Computed values

When Ga2Pt2Mg3Ca in P3m1, no. 156 is calculated with DFT (r2SCAN), the shear modulus is 38.9 GPa and the E-modulus is 97.7 GPa.

We ran G0W0 from r2SCAN, with the vacuum from r2SCAN on the (110) ordered Ba0.5Sr0.5AlGeN3 surface in Pmc2_1, no. 26 (remark: about 1.1 eV more on a face of like energy) and found that its G₀W₀ ionisation potential (IP) is 3.63 eV and its G0W0 electron affinity is 0.00 eV.

When Au3Pt7Se20 in C2/m, no. 12 (non-spin-polarized) is calculated with r2SCAN+rVV10, the ρ is 9.46 g/cc, the E_coh is 3.87 eV atom⁻¹ and the DOS at EF is 0.303 per eV per atom.

When MoTi4B2HSe in I4/mcm, no. 140 is calculated with DFT (PBEsol), the shear modulus is 144 GPa and the E-modulus is 347 GPa.

When SrMnO3 in C2221 is calculated with r2SCAN+U, the volume per atom is 12 Å³/atom. In experiments on SrMnO3 (P63/mmc), the volume is 11.64 Å³/atom (diffraction).

We ran hybrid DFT (HSE06) on TiCa7N6 in Ibam, no. 72 and found that its computed minimum vertical gap between the valence and conduction bands is 2.50 eV.

We ran DFT (r2SCAN) on Ga3Ti5 in P6_3/mcm, no. 193 and found that its ρ is 5.66 g/cc, its formation energy with respect to competing phases is 26 meV/atom, its E_coh is 4.47 eV atom⁻¹ and its DOS at EF is 0.47 per eV per atom.

When the (0001) magnesium thioaluminate surface in R-3m, no. 166 is calculated with r2SCAN+rVV10, the E_vac − E_VBM is 5.6 eV.

When TiTmGe in P4/nmm, no. 129 is calculated with DFT (r2SCAN), the formation energy from the elements is -0.8 eV atom⁻¹.

We ran r2SCAN+U, scaled to measurement on Mg5Ag4Na6Si5O20 in Pc, no. 7 (ion: Mn2+) and found that its photoluminescence (PL) emission energy of divalent manganese from r2SCAN with a Hubbard U correction is 2.46 eV.

When VInI3 in Cmcm, no. 63 is calculated with r2SCAN+U, without spin-orbit coupling, at 300 K, the electron density-of-states effective mass is 7.05 m₀ and the DOS effective mass md* for holes is 4.14 m₀.

We ran r2SCAN+rVV10 on Ta6MgS3 in I4/mmm, no. 139 and found that its volume per atom is 18 Å³/atom.

We ran the study of doping limits (r2SCAN+rVV10, against HSE06's band edges) on Sn2K2O3 in P4_12_12, no. 92 and found that its n-type dopability limit below the conduction-band minimum (CBM) is 0.03 eV and its p-type Fermi level limit above Ev is -0.97 eV.

We ran DFT (r2SCAN) on the (100) MoTaO4 surface in P-1, no. 2 and found that its r2SCAN-calculated energy of nondissociative adsorption of H2 is -0.42 eV.

We ran HSE06, as a correction to r2SCAN+rVV10 on the (0001) Cd3O2H2Cl4 surface in R-3m, no. 166 and found that its ionization energy I from DFT-HSE06 is 9.01 eV and its electron affinity χ of the lowest-energy surface calculated with HSE06 is 7.10 eV.

When Co2O5P in I4_1/amd, no. 141 is calculated with DFT (r2SCAN), the net magnetization is 0.0 μB/atom.

We ran DFT (r2SCAN) on ordered Ba0.875Sr2Ca0.125Fe2N4 in P1, no. 1 and found that its maximum magnetic moment on an individual atom is 1.76 Bohr magnetons and its Js is 0.00 T.

When InY3As2Te2 in R-3m, no. 166 is calculated with DFT (r2SCAN), the net magnetization is 0.0 μB/atom.

We ran DFT (r2SCAN) on perite BiPbO2Cl and found that its net magnetization is 0.0 μB/atom.

When AlZn4Cd11PTe15 in Cm, no. 8 is calculated with HSEsol, the ρ is 5.72 g/cc and the formation energy with respect to competing phases is 44 meV/atom.

When Mg14GeTe16 in I-42m, no. 121 is calculated with r2SCAN+rVV10, the net magnetization is 0.0 μB/atom.

We ran the study of doping limits (r2SCAN, against HSE06's band edges) on Sn2Ge7Si2 in P4_2/ncm, no. 138 and found that its p-type Fermi level limit above Ev is -0.90 eV and its n-type dopability limit below the conduction-band minimum (CBM) is -0.12 eV.

We ran DFT (r2SCAN) on marcasite-type nickel pernitride and found that its formation energy from the elements is 0.2 eV atom⁻¹.

When Al6Sc4MgO16 in Cm, no. 8 is calculated with DFT (r2SCAN), the formation energy from the elements is -3.4 eV atom⁻¹.